First-principles data

Compound & Space group & Method & Atomic volume [Å3/atom] & expt. \\
\hline
TiNbZrN$_{3}$ & #182 & rSCAN & 11.1 & - \\
Cu$_2$CdTiS$_2$Se$_2$ & Fmm2, No. 42 & DFT-LDA & 20.5 & - \\
Rb4K2OTe2 & I4/mmm & GGA-PBEsol & 35.3 & - \\
MgTe & Fm-3m & DFT-LDA & 24.9 & MgTe (P63mc): volume = 32.42 Å³/atom (diffraction) \\
TiAg$_{3}$F$_{7}$ & #8 & LC-ωPBE & 14.7 & - \\
BiAlCa$_{2}$O$_{6}$ & #146 & MS-PBEl & 13.2 & - \\
RhGe2 & I4/mcm & GGA-PBEsol & 15.5 & - \\
RbTaOI4 & C2 & r2SCAN+D3(BJ) & 33.9 & - \\